First-principles data

Compound  Symmetry  Case  Theory  Remark  Result  experiment
Sc3PdCu8  P3m1  neutral Pd on the Cu site (site 3 of 4), 36-atom cell  r2SCAN  -  mean radial displacement of the defect's first coordination shell (positive outward) 0.028 angstrom; largest displacement of a host atom 0.096 angstrom  -
Zr3ZnIn2  P4/mmm  neutral Zn-site vacancy, 24-atom cell  r2SCAN  -  DOS within ~0.4 eV of EF 0.709 states/eV per atom  -
(0 1 0) In3GaNAs3 surface  Cm  4.0 Å film  HSE06  -  VBM depth below vacuum 5.85 eV  -
W5Ge4Si6  I4mm  Bi atom occupying a Ge lattice site (site 3 of 4), 25% Bi  PBEsol  -  DOS within ~0.4 eV of EF 0.407 states/eV per atom  -
(1 0 1) La4RhPd surface  P4/mcc  9.5 Å film  r2SCAN+SOC  doubtful: it includes the strain energy of another functional's geometry  surface energy per unit area 0.74 J m-2  -
MnAl6  Cmcm  Pd substituting for Mn, 1 in 6  r2SCAN  -  substitution energy -0.86 eV  -
NaCaYF6  P3  neutral F-site vacancy (next to 1 Ca, 8 F, 1 Na and 2 Y), 27-atom cell  PBEsol  -  M_tot per cell 1 μB; largest on-site spin moment 0.058 μB  -
Na3Sr3P2Sb  P-62m  -  MACE-MPA-0+D3(BJ) (machine-learned potential)  -  arithmetic mean of the Voigt and Reuss shear moduli 26.00 GPa; isotropic Young's modulus in the Voigt–Reuss–Hill (VRH) scheme 64.17 GPa; elastic constant C11 73.99 GPa; elastic constant C12 20.58 GPa; elastic constant C13 24.42 GPa; elastic constant C33 75.06 GPa  -
Sc4O  Pm-3m  neutral O self-interstitial, 35-atom cell, O-rich  TM  doubtful: it includes the strain energy of another functional's geometry  ΔEf -6.30 eV  -
MgCu2V2O8  C2/m  P substituting for O (next to 2 Cu and 1 V), 1 in 16  r2SCAN  not the ground state  DOS within ~0.4 eV of EF 0.210 states/eV per atom; spin polarization around the Fermi energy -57.36 %; M_tot per cell 1.002 μB; largest on-site spin moment 0.500 μB  -
Ni4Pd  Immm  -  PBEsol  -  atomic volume 11.3 A^3/atom  -
CoWP2  P63/mmc  Ni substituting for Co, 1 in 8  SCAN  -  DOS within ~0.4 eV of EF 0.369 states/eV per atom  -
scheelite-type SrMoO4  I41/a  Al atom occupying a Mo lattice site, 1 in 4  r2SCAN  -  unit-cell edge length a 5.409 angstrom; c-axis length 12.03 angstrom; average of the 4 shortest interatomic distances from the doping site 1.763 angstrom; per-atom volume change ΔV/V0 -0.031 %  -
(10-10) MgCd2Se3 surface  P-3m1  3.4 Å film  PBEsol  -  VBM depth below vacuum 5.25 eV  -
rhombohedral LaGaO3  R-3c  -  r2SCAN  -  calculated largest Eg near the Fermi energy 4.389 eV; calculated HOMO-LUMO gap 4.389 eV  LaGaO3 (Pnma): band gap = 4.4 eV
ilmenite NiTiO3  -  Te atom occupying a Ti lattice site, 1 in 8  r2SCAN  not the ground state  M_tot per cell 16 μB; largest on-site spin moment 1.657 μB  -
(0 1 0) Zr2CoNi surface  P21/m  8.0 Å film  PBEsol  -  DOS within ~0.2 eV of EF 0.870 states/eV per atom  -
(0 0 1) CeGaO3 surface  Pnma  5.4 Å film  PBEsol+SOC  -  DOS within ~0.2 eV of EF 1.569 states/eV per atom; largest on-site spin moment 0.835 μB; largest absolute orbital contribution to an atom's magnetic moment 0.989 μB  -
LiCdHgGaTe4  I-4  -  PET-MAD-S 1.6 (machine-learned potential)  -  atomic volume 32.6 A^3/atom  -
(0 0 1) Au3Cu2 surface  C2/m  13.4 Å film  HSE03+SOC  doubtful: it includes the strain energy of another functional's geometry  surface energy per unit area 1.14 J m-2  Cu0.4Au0.6 (alloy): mean surface energy = 0.91 J/m² (1123 K)
HfS2  R-3m  sheet, 1 layer  r2SCAN+D3(BJ)  -  harmonic mean of the directional hole effective masses 0.267 mₑ  -
Ge3As2P  C2/m  neutral interstitial O atom, 36-atom cell  rVV10  -  calculated largest Eg near the Fermi energy 0.311 eV; calculated HOMO-LUMO gap 0.311 eV  -
La2SnO5  Pbam  -  HISS  -  calculated electronic band gap 4.65 eV  -
CoNi7  Fm-3m  Cu atom occupying a Ni lattice site (next to 12 Ni), 1 in 28  r2SCAN  -  DOS within ~0.4 eV of EF 1.037 states/eV per atom; spin polarization around the Fermi energy -73.59 %; M_tot per cell 27.54 μB; largest on-site spin moment 1.971 μB  -
(1 1 0) NbNiCuAl surface  F-43m  4.2 Å film  PBEsol  -  DOS within ~0.2 eV of EF 1.039 states/eV per atom  -
FePt3  P4/mmm  Si substituting for Pt (site 2 of 2), 1 in 24  r2SCAN  -  substitution energy -0.82 eV  -
Ag6NiRh2Au3  Cmmm  -  AM05  -  magnetic moment 0.10 Bohr magnetons per atom  -
Nb2Ni  I4/mcm  -  HISS  -  calculated electronic band gap 0.00 eV  -
Al6As5Sb  P-4m2  Be atom occupying an Al lattice site (site 3 of 3), 1 in 12  HSE06  doubtful  substitution energy 1.06 eV  -
ScHfIr2  Cmmm  -  LDA  -  DOS within ~0.4 eV of EF 0.566 states/eV per atom  -
(1 1 0) NiAlS2 surface  I-42d  3.7 Å film  mBEEF  doubtful: it includes the strain energy of another functional's geometry  surface energy per unit area 0.29 J m-2  -
β-TaNO  P21/c  -  HSE06  -  calculated largest Eg near the Fermi energy 3.105 eV; calculated HOMO-LUMO gap 3.105 eV  band gap = 2.37 eV (powder, optical)